Computed values

formula; space group; system; theory; remark; intrinsic resistivity at 300 K [μΩ cm]; experiment
tetragonal SrHfPd2; P4/mmm; -; DFT (PBEsol); -; 15.1; -
orthorhombic Ti4N3; Cmmm; -; DFT (r2SCAN); -; 30.3; -
cubic Nb3Sb; Pm-3n; -1.2% biaxial strain in the (110) plane; DFT (r2SCAN); -; 63.1; unstrained Nb3Sb (Pm-3n): resistivity 70 μΩ cm (single crystal, 295 K, spot-welded leads)
tetragonal Y2GaSb4; P-4m2; -; DFT (PBEsol); doubtful; 28.3; -
tetragonal CaCuAgSi2; I-4m2; -; DFT (r2SCAN); -; 8.7; -
delafossite PdCoO2; R-3m; at 10 GPa; DFT (r2SCAN); -; 3.7; PdCoO2 (R-3m) at ambient pressure: resistivity 3.05 μΩ cm (in the basal plane, 295 K, ion-beam-patterned bars)
hexagonal Ru7Pt; P-6m2; -; DFT (PBEsol); -; 10.3; -
tetragonal PtAu; P4/mmm; 1 + 1 superlattice; DFT (PBEsol); -; 5.4; Au0.5Pt0.5 (alloy): resistivity 43.5 μΩ cm (quenched single-phase solid solution, approximate maximum near 50% Au)
orthorhombic PtNiGeSi; Pmc2_1; -; DFT (PBEsol); -; 16.8; -
Ti5Ir; P4/mmm; -; DFT (PBEsol); -; 67.4; -
ZrRu2In; Fm-3m; -; DFT (PBEsol); -; 27.2; -
tetragonal AgSc4Zr; P4/mmm; -; DFT (r2SCAN); -; 93.2; -
orthorhombic PdCuZn2; Pmmn; -; DFT (PBEsol); -; 5.8; -
VPd; P4/mmm; -; DFT (r2SCAN); -; 17.9; -
tetragonal TaMoW6; P4/mmm; -; DFT (PBEsol); -; 5.4; -
rhombohedral LaCuZn2; R3m; -; DFT (PBEsol); -; 34.8; -